DFT results

- Ga₂SeS in P3m1, 2D slab, 1 monolayer: HSE06@PBE calculated E_g^dir 3.285 eV
- BiSbTe₃ in Cm, 2D slab, number of layers: 2: r²SCAN+D3(BJ)-ATM calculated E_g^dir 0.649 eV
- MgZnO₂(112̄0) slab in R3m, 6.5 Å thick film: HSE06@PBE calculated E_g^dir 3.866 eV; vs lab value: MgZnO2 (alloy, P63mc): band gap 4.5 eV (film)
- HfPt2S6 in C2/m, sheet, 2 layers: DFT (PBE) calculated E_g^dir 1.319 eV
- BaPSe₃(010) slab in P2₁/c, 8.1 Å thick film: HSE06 hybrid DFT (remark: doubtful: the step to a band edge, which was taken from another method's bands, may not hold here) calculated E_g^dir 0.366 eV
- NaCl-type barium monosulfide: BLYP+D3(BJ) calculated E_g^dir 2.426 eV; vs lab value: smallest direct gap 3.94 eV (NaCl structure, 2 K, at X)
- Al₂NP(112̄0) slab in R3m, 8.6 Å thick film: HSE06+D3(BJ) calculated E_g^dir 1.801 eV
- hafnium zirconate(010) slab in P2₁/m, 7.2 Å thick film: DFT (PBE) calculated E_g^dir 3.648 eV
- SiSn(100) slab in Pmma, H-capped slab of thickness 12.4 Å: HSE06 hybrid DFT calculated E_g^dir 1.492 eV
- 3R-MoS2 in R3m, sheet, 1 layer: r2SCAN meta-GGA calculated E_g^dir 1.900 eV
- Sc₃AlN₄(112̄0) slab in R3̄m, 4.7 Å thick film: SCAN calculated E_g^dir 0.295 eV
- caesium triiodide(010) slab in Pnma, 10.2 Å thick film: r²SCAN+rVV10 calculated E_g^dir 2.086 eV; vs lab value: bulk CsI3 (Pnma): band gap 1.79 eV (single crystal)
- tungsten(VI) sulfide in P4/ncc, 2D slab, number of layers: 3: HSE06@PBE calculated E_g^dir 1.554 eV
- Hf2SSe3 in Pm: LDA (VWN) calculated E_g^dir 0.600 eV; vs lab value: Hf2SSe3 (alloy, P-3m1): band gap 1.35 eV (300 K, optical absorption edge)
- CrCS(100) slab in Pmn2₁, 4.3 Å thick film: r2SCAN meta-GGA (remark: doubtful: the cell's symmetry or starting geometry may have kept it from a lower structure) calculated E_g^dir 0.517 eV
- Hf₂ZrTiO₈(010) slab in Cmm2, 10.2 Å thick film: DFT (PBE) calculated E_g^dir 1.662 eV